DFT results

IrCuHg2 in P4/mmm by LAK => calculated band gap 0.00 eV
SrIr₂ in Fd3̄m, +2% equibiaxial strain in (001), other strain components zero by SCAN => calculated band gap 0.00 eV [observed: unstrained SrIr2 (Fd-3m): band gap 0 eV (a metal, no gap)]
Cu₂InAlO₄ in C2/m, +0.5% (001) biaxial strain by r²SCAN => calculated band gap 1.25 eV
rhodium sesquioxide in R3̄c, +1% (0001) biaxial strain by GGA-PBEsol => calculated band gap 0.46 eV [observed: unstrained Rh2O3 (corundum, R-3c): optical gap 1.22 eV (298 K, indirect, reflectance)]
AuCu3Sn4 in P2/m, -1.5% uniaxial strain along [100] by vdW-DF-cx => calculated band gap 0.00 eV
titanium diselenide, 2D sheet, in the unit cell of TiS₂ by r²SCAN => calculated band gap 0.00 eV
WMoS₂Te₂ in P6̄m2, -4.5% uniaxial strain parallel to [11̄00] by LDA => calculated band gap 0.00 eV
In₇P₅As₂ in R3m, +1.5% (0001) biaxial strain by WC => calculated band gap 0.00 eV
α-germanium(IV) nitride, +1% (0001) biaxial strain by LDA => calculated band gap 2.15 eV
cubic SrSnO3 in Pm-3m by GW (G0W0@PBE) => calculated band gap 3.12 eV [observed: SrSnO3 (perovskite, Pnma): optical gap 4.06 eV]
Pb2SnTiO6 in Amm2, -1% biaxial strain in the (001) plane by r2SCAN+rVV10 => calculated band gap 2.65 eV
orthorhombic sodium hydroxide, under +1.8% shear between [100] and [010] by HSE06@PBE => calculated band gap 4.58 eV
BZO in P4mm, in the unit cell of PbZrO₃ by GGA-PBE => calculated band gap 3.11 eV [observed: unstrained BaZrO3 (cubic perovskite, Pm-3m): band gap 5.33 eV]
hexagonal Laves phase TiFe₂, +1% (112̄0) biaxial strain by GGA-PBEsol => calculated band gap 0.00 eV
K4BePAs in R3m by HSE06@PBE => calculated band gap 1.59 eV
19H-silicon carbide by HSE06@PBE => calculated band gap 2.91 eV [observed: SiC (4H, P63mc): band gap 3.25 eV (298 K)]